First-principles data

We ran DFT (PBE) on HfZrTi2N2 (P21) (2 + 2 superlattice) and found that its computed energy band gap is 0.00 eV. We ran HSEsol on a sheet of ordered In₀.₅Ga₀.₅Te (remark: doubtful) and found that its IP is 5.90 eV. When ordered Al₀.₅In₀.₅GaNAs (Pc, #7) (2 + 2 superlattice) is calculated with DFT (PBE), the ρ is 5.280 g/cm3, the average nearest-neighbor distance is 2.119 Å, the a is 6.156 Å, the length of lattice vector b is 7.410 Å, the lattice constant c is 6.331 Å and the β angle of the conventional unit cell is 90.02 deg. When AlSb is calculated with DFT (PBEsol), the G_Hill is 28.74 GPa, the VRH-averaged elastic modulus E is 73.19 GPa, the C11 is 80.40 GPa, the C12 is 40.58 GPa and the C44 is 36.75 GPa. Experiment gives AlSb (F-43m) a shear modulus of 31.9 GPa, a Young's modulus of 83 GPa (polycrystal, 298 K), a C11 of 89.4 GPa (cubic ZnS structure), a C12 of 44.3 GPa (300 K) and a C44 of 41.55 GPa (sphalerite, 300 K, ultrasonic wave propagation). When a sheet of WSeTe is calculated with DFT-LDA (remark: doubtful), the IP is 5.53 eV. We ran r2SCAN+D3(BJ) on 2H-WSe2 (P63/mmc) and found that its mean atomic volume is 20.5 Å3/atom. When it is measured, the volume is 20.26 Å³/atom (diffraction). We ran DFT (PBEsol) on Al₃Sn (I4/mmm, #139) and found that its heat of formation is 0.12 eV/atom. When a sheet of B₂CTe is calculated with DFT (PBEsol) (remark: doubtful), the work function Φ is 2.92 eV. When LaYNi₂C₄ (Pmm2, #25) (1 + 1 superlattice) is calculated with r2SCAN+rVV10, the electronic DOS in a window of about ±0.4 eV centered on the Fermi energy is 0.340 states/eV per atom. We ran DFT-LDA on a sheet of WSTe (two layers, turned 180°, S over Te) (remark: doubtful: the gap is so narrow that the bands may be crossed or inverted) and found that its computed energy band gap is 0.03 eV. When bcc Ta is calculated with PBE+SOC, the electronic DOS in a window of about ±0.4 eV centered on the Fermi energy is 1.379 states/eV per atom. When a sheet of ZrSeTe is calculated with DFT (r2SCAN) (remark: doubtful: it includes the strain energy of another functional's geometry), the heat of formation is -1.30 eV/atom. We ran Stillinger-Weber (force field) on ordered Cd₀.₅Zn₀.₂₅Hg₀.₂₅Se₀.₅Te₀.₅ (Pc, #7) (2 + 2 superlattice) and found that its mean atomic volume is 29.3 Å3/atom. When a sheet of WSSe is calculated with r2SCAN+D3(BJ)+SOC, the computed direct band gap is 1.665 eV. We ran DFT (PBE) on Cs2Na2TeS (P4mm) (1 + 1 superlattice) and found that its bulk modulus B is 17 GPa. We ran DFT (PBE) on GaAlS₃ (Cc, #9) and found that its harmonic average of the effective mass of holes over crystal directions is 1.543 m0. When TaNbCN (Pmm2, #25) (1 + 1 superlattice) is calculated with DFT (PBE), the heat of formation is -0.71 eV/atom. We ran MACE-MPA-0 (machine-learned potential) on Sr2TaSnO6 (P4/mmm) and found that its G_Hill is 68.98 GPa, its VRH-averaged elastic modulus E is 165.9 GPa, its C11 is 235.4 GPa, its C12 is 40.11 GPa, its C13 is 28.44 GPa and its C33 is 179.8 GPa. When FeCoPt (I4mm, #107) is calculated with MACE-MPA-0 (machine-learned potential), the heat of formation is -0.09 eV/atom. When K₂PtSeS (Pmmn, #59) (2 + 2 superlattice) is calculated with DFT-LDA, the mean atomic volume is 23.9 Å3/atom. We ran WC on Ba₄BiSb (I4mm, #107) (1 + 1 superlattice) (remark: doubtful: it includes the strain energy of another functional's geometry) and found that its heat of formation is -0.85 eV/atom. We ran DFT (PBE) on GdScO₃ (P-3m1, #164) (4 + 4 superlattice) (remark: doubtful) and found that its harmonic average of the effective mass of holes over crystal directions is 2.055 m0. When AgPtCuAl (P4/mmm, #123) (1 + 1 superlattice) is calculated with PET-OMAD-S (machine-learned potential), the mean atomic volume is 14.2 Å3/atom. We ran PET-OMat-S (machine-learned potential) on ordered Sn₀.₅Ge₀.₅O₂ (Cmmm, #65) (1 + 1 superlattice) and found that its mean atomic volume is 11.2 Å3/atom. When ordered YTa₀.₅Nb₀.₅O₄ (P-4m2, #115) (1 + 1 superlattice) is calculated with DFT (PBEsol), the average electron effective mass is 0.47 m0. We ran SevenNet-0 (machine-learned potential) on K₂TlInO₂Se₂ (Pmm2, #25) (1 + 1 superlattice) and found that its heat of formation is -0.94 eV/atom. We ran WC on NiFe (P-6m2, #187) and found that its electronic DOS in a window of about ±0.4 eV centered on the Fermi energy is 0.976 states/eV per atom, its electron spin polarization in an energy window around E_F is -39.93 % and its highest spin moment of any atom is 2.424 μB. As measured, NiFe (alloy, Fm-3m) has an ordered moment of 2.6 μB (for Fe, neutron diffuse scattering). We ran DFT (PBE) on MgCdZn2S3Te (Pmm2) (2 + 2 superlattice) and found that its mean atomic volume is 24.6 Å3/atom. We ran MS2 on a sheet of GaS (two layers, turned 180°, S over S) and found that its IP is 6.28 eV. We ran DFT (PBEsol) on CsSnI2Br perovskite (P4/mmm) and found that its heat of formation is -1.18 eV/atom. When TaAlAg₂ (Pccm, #49) (2 + 2 superlattice) is calculated with EAM (force field) (remark: doubtful: it relaxed to a cell whose proportions differ from the given one's by over 8%), the G_Hill is 21.95 GPa, the VRH-averaged elastic modulus E is 61.26 GPa, the Poisson's ratio (Hill) is 0.396, the longitudinal sound speed in the polycrystalline material is 3.633 km s⁻¹, the aggregate shear-wave velocity V_S is 1.510 km s⁻¹ and the Debye temperature from elastic constants is 193.1 K. We ran Stillinger-Weber (force field) on wurtzite HgS and found that its mean atomic volume is 25.1 Å3/atom. Experiment gives HgS (F-43m) a volume of 25.05 Å³/atom (diffraction).